Simulation summary

Within PET-OMAD-S (machine-learned potential), PbBrI in F-43m, no. 216 (at p = 4 GPa) is found to have a volume of 32.4 Å³/atom.
Within PBE, MgZnO2 in P-4m2 (-1.2% biaxial strain in the (100) plane) is found to have a volume of 12.1 Å³/atom.
ZnCdTe2 in P-4m2 was studied in PBE, where its theoretical lowest direct band-gap energy E_dir equals 0.721 eV.
NbMoN2 in Pmma, no. 51 was studied in rev-vdW-DF2 (remark: doubtful: it includes the strain energy of another functional's geometry), where its total energy with respect to the P-3m1 configuration with 25% unlike-atom pairs equals -6.266 meV/atom.
Within LDA, Pb3ZrTi2O9 in Cmmm, no. 65 (remark: doubtful: it includes the strain energy of another functional's geometry) is found to have a ΔE_f of -2.63 eV per atom.
Within PET-MAD-S 1.6 (machine-learned potential), GaAlBN3 in P3m1, no. 156 is found to have a ΔE_f of -0.90 eV per atom.
ordered Sn0.5Ge0.5O2 in Cmmm, no. 65 (+2% uniaxial strain parallel to [001]) was studied in HSE06@PBE, where its theoretical bandgap equals 2.22 eV.
ordered W0.5Mo0.5Co3 in P-6m2, no. 187 was studied in r2SCAN, where its total magnetic moment per atom equals 0.45 μB per atom.
Experiment gives Re3B (Cmcm) a = 2.89, b = 9.313, c = 7.258 Å (diffraction, on the paper's own axes). Experiment gives unstrained Re3B (orthorhombic, Cmcm) a density of 19.36 g/cm³ (theoretical density). Re3B in Cmcm (-1% biaxial strain in the (001) plane) was studied in r2SCAN, where its unit-cell edge length a equals 2.872 Å, its b lattice parameter equals 9.258 Å, its cell parameter along the c axis equals 7.362 Å, its density ρ equals 19.32 g/cm^3, its mean nearest-neighbor separation equals 2.215 Å and its minimum first-shell coordination distance d_min of B equals 2.202 Å.
LaYO3 in P3m1, no. 156 (at p = 5 GPa) was studied in HSE06, where its theoretical bandgap equals 5.54 eV.
Within PBEsol, Ni3Fe in R-3m, no. 166 (-3.6% uniaxial strain parallel to [0001]) is found to have an average transverse strain of 0.892 %.
Within PBE+D3(BJ), Mg2H2GeO5 in Imm2, no. 44 is found to have a theoretical bandgap of 3.81 eV.
Within LDA, Mo4S6SeTe in Pm, no. 6 is found to have a conduction-band effective mass of 0.71 mₑ.
Within r2SCAN, a 2D sheet of Bi5SbSeTe8 (+1% equibiaxial in-plane strain) is found to have a harmonic mean of the directional hole effective masses of 0.668 mₑ, an E_strained − E_unstrained of 1.493 meV/atom and an avg. in-plane σ_2D (tension > 0) of 0.747 N/m.
Within r2SCAN, Ta3GeSn2 in P3m1 is found to have a ΔE_f of 0.44 eV per atom.
Mg2PtPd in Fm-3m, no. 225 (-1% uniaxial strain parallel to [111]) was studied in EAM (force field), where its E_strained − E_unstrained equals 1.195 meV/atom and its σ_uniaxial (tensile > 0) equals -2.209 GPa.
In experiments on GaP (F-43m), the smallest direct gap is 2.76 eV (E0 transition). cubic GaP was studied in PBE0, where its theoretical lowest direct band-gap energy E_dir equals 3.519 eV.
ε-FeSi was studied in r2SCAN, where its volume equals 10.7 Å³/atom.
AlBN2 in Pmm2, no. 25 (at p = 3 GPa) was studied in rVV10, where its conduction-band effective mass equals 0.48 mₑ.
AgLi6BiO6 in R-3m was studied in PBE0@PBE, where its theoretical bandgap equals 2.66 eV.
Within PBEsol, MgCdZn2Te4 in Cm is found to have a ΔE_f of -0.48 eV per atom.
Bi2RuAlO6 in R-3, no. 148 was studied in WC, where its DOS within ~0.2 eV of E_F equals 0.427 states/eV per atom, its spin polarization near E_F equals -92.89 % and its max. atomic spin moment m_s equals 0.567 Bohr magnetons.
ordered Cu3Sn0.5Si0.5 in Pmm2, no. 25 (+2.4% [010] uniaxial strain, lateral dimensions fixed) was studied in AM05, where its DOS within ~0.2 eV of E_F equals 0.240 states/eV per atom, its E_strained − E_unstrained equals 3.944 meV/atom and its σ_uniaxial (tensile > 0) equals 3.963 GPa.
Within MS2, ordered AlP0.5Sb0.5 in P4/mmm, no. 123 is found to have a DOS within ~0.2 eV of E_F of 0.496 states/eV per atom and an average Fermi velocity of 5.801 10⁵ m/s.